DFT results

| formula | symmetry | system | theory | remark | result | experimental value |
|---|---|---|---|---|---|---|
| (010)-oriented SnInF3 surface | P-1, triclinic | against: Si | r2SCAN+rVV10 | - | ionization potential (semilocal DFT) 5.50 eV; semi-local DFT electron affinity (EA) 3.38 eV | - |
| Ti4ZrTe4 | I4/m, tetragonal | - | LDA | - | E_f -0.78 eV per atom | - |
| Hf/AlN (14 ML)/GaN at −2.4% strain with In in channel plane 3 | - | - | PBEsol | planes in order from the GaN | sheet electron density 36.0 10¹²/cm²; averaged barrier height φ_avg 1.66 eV; minimum nitride-plane buckling 0.59 angstrom; 2DEG depth 5.66 angstrom; energy difference between subbands 1.22 eV | - |
| orthorhombic antimony(III) selenide | Pnma, orthorhombic | - | r2SCAN+rVV10 | - | volume 27.8 Å³ per atom | volume 26.92 Å³/atom (diffraction) |
| ThOs2 | Fd-3m | - | r2SCAN | - | E_f -0.25 eV per atom | - |
| InLuS3 | Cmc21, orthorhombic | - | r2SCAN | - | E_f -1.51 eV per atom | - |
| Al3GaP2Se2 | R3m, rhombohedral | - | HSE06 | - | calculated VBM–CBM gap 1.81 eV | - |
| (10-17)-oriented PbBa2B6O12 surface | R-3, rhombohedral | - | r2SCAN+rVV10 | - | surface energy per unit area 0.46 J/m2 | - |
| InAs: InAs with 4 As added, in charge state +1, structure 283eaa | - | - | PBEsol | - | ΔE vs. initial structure 1.81 eV | - |
| Ba3Ag4S5 | R-3m | - | HSE06 | - | calculated smallest direct band-gap energy Eg,dir 2.26 eV | - |
| ZnTe:As (3% CdTe, [As] = 10^20 cm⁻³, growth temperature 1000 °C, anion share 0.25) | - | - | HSE (33% exchange) defect energies with mass action | - | log₁₀ of the hole density in cm⁻³ 19.91; log10 of the compensating charge concentration in cm⁻³ 19.07; chemical-potential supersaturation 0.116 eV | - |
| MoMgO3 | P-1, triclinic | - | r2SCAN | - | E_f -2.41 eV per atom | - |
| smithsonite (zinc carbonate) | - | - | r2SCAN+rVV10 | - | calculated VBM–CBM gap 4.40 eV | - |
| RhZnSb | Pnma | - | PBEsol | - | volume 18.4 Å³ per atom | - |
| spinel-type dilithium molybdate | - | - | r2SCAN | - | shear modulus 40 GPa; tensile modulus 101 GPa | - |
| BiBaKO4 | I4mm, tetragonal | - | r2SCAN | - | electronic dielectric permittivity εel (r2SCAN meta-GGA) 4.25 | - |